First-principles data

## LiAg3 (I4/mmm)
r2SCAN meta-GGA results
electron–phonon coupling constant times mean square phonon energy in r2SCAN: 82 meV²
Allen-Dynes logarithmic average frequency ωln calculated with the r2SCAN functional: 13.4 meV

## Sb2TeSe2 (C2/m, monoclinic)
HSE06 hybrid DFT results
calculated E_gap: 0.68 eV

## B1 strontium oxide
HSE06 hybrid DFT results
calculated E_gap: 4.79 eV
measured: band gap 5.77 eV

## Pd4Zr3Ge4 (Immm, orthorhombic)
phonons alone in r²SCAN, at 300 K results
r2SCAN electron mean free path at room temperature, including any spin-orbit correction: 13.0 nm
phonon-limited electrical resistivity at room temperature: 61.08 μΩ-cm

## V4FeCuO12 (C2, monoclinic)
r²SCAN+U results
cell volume per atom: 13.3 Å^3/atom

## PdSrTeO6 (P312, trigonal)
G0W0 with spin-orbit coupling results
calculated E_gap: 3.65 eV

## FeMn5 (Cmmm, orthorhombic), (010) surface
r2SCAN meta-GGA results
surface energy γ: 1.84 J/m²

## ZnHg3Te4 (P-43m, cubic)
HSEsol results
magnetization M: 0.00 μ_B/atom

## antiperovskite TlNd3C
r2SCAN meta-GGA results
formation energy: -0.42 eV per atom

## BiNaGeTe3 (P3m1, trigonal)
r²SCAN+rVV10 results
cell volume per atom: 30.4 Å^3/atom

## monazite-type BiPO4 (P21/c)
r2SCAN meta-GGA results
volumetric mass density: 6.80 g cm⁻³
ΔE vs. competing phases: -88 meV atom⁻¹
cohesive energy per atom: 4.93 eV per atom
measured: BiPO4 (P21/m): density 6.323 g/cm³

## AlW (P4/nmm, tetragonal)
r2SCAN meta-GGA results
magnetization M: 0.00 μ_B/atom

## ZrCuLiTe3 (Pnma, orthorhombic), (201) surface
r2SCAN meta-GGA results
remark: perhaps lowered by a distortion
surface energy γ: 0.27 J/m²

## Li4MnSn2Se7 (Cc), (010) surface
r2SCAN meta-GGA results
surface energy γ: 0.41 J/m²

## AgSbSe (Pmn21, orthorhombic)
r2SCAN meta-GGA results
compression modulus: 57 GPa

## UCaBa2O6 (P21/c, monoclinic)
r2SCAN meta-GGA results
volumetric mass density: 6.58 g cm⁻³
ΔE vs. competing phases: -51 meV atom⁻¹
cohesive energy per atom: 6.26 eV per atom

## ZnV2O6 (Pbcn)
Boltzmann equation in r²SCAN results
fractional contribution of intermode tunnelling to κph at room temperature from the phonon Boltzmann equation in r2SCAN: 22.50 %
ratio of κL in the most conductive direction to that in the least conductive at room temperature (Boltzmann transport, r²SCAN): 1.86
lowest directional κL at room temperature (r2SCAN, phonon BTE): 2.35 W/(m·K)
average frequency-normalised phonon linewidth at room temperature (Boltzmann transport, r2SCAN): 2.89 %
average lattice thermal conductivity at room temperature from the Boltzmann transport equation with r2SCAN: 3.20 W/(m·K)

## Pb3GeO5 (P21, monoclinic)
r2SCAN meta-GGA results
BTE-calculated LTC along the a axis at room temperature using r2SCAN: 0.82 W/(m·K)
κ_lat,b (300 K, BTE, r2SCAN): 0.81 W/(m·K)
c-axis κ_lat at room temperature from first-principles Boltzmann transport (r²SCAN): 0.99 W/(m·K)
phonon MFP at 50% of cumulative κL at room temperature from the Boltzmann transport equation with r2SCAN: 11.3 nm
direction-averaged phonon thermal conductivity of the isotopically pure crystal at room temperature from the Boltzmann transport equation with r2SCAN: 0.88 W/(m·K)
relative weight of four-phonon processes in the scattering of heat-conducting phonons at room temperature (r2SCAN Boltzmann transport): 19.0 %

## Ag3AsS4 (silver thioarsenate) (Pmn21, orthorhombic)
r2SCAN meta-GGA results
cell volume per atom: 22.6 Å^3/atom
measured: volume 22.33 Å³/atom (diffraction)

## SnFeRh2 (I4/mmm, tetragonal)
r2SCAN meta-GGA results
highest magnetic moment on any atom: 3.38 Bohr magnetons
magnetisation μ0M: 0.81 T
Fermi-level spin polarization magnitude: 8 %
measured: saturation moment per atom 0.925 μB (tetragonally distorted Heusler, 4.2 K)

## MgZnS2 (Pna21)
r²SCAN+rVV10, without spin-orbit coupling, at 300 K results
electron density-of-states effective mass: 0.25 m_e
hole density-of-states effective mass: 2.93 m_e

## AlZn2CuS4 (I-42m, tetragonal), (001) surface
r2SCAN meta-GGA results
surface energy γ: 0.77 J/m²

## Ho3ScO6 (R-3)
HSE06 hybrid DFT results
remark: 4f levels left out
calculated E_gap: 6.09 eV

## Sc4Ba3O9 (R-3, rhombohedral)
HSE06 hybrid DFT results
calculated direct gap Eg^dir: 5.32 eV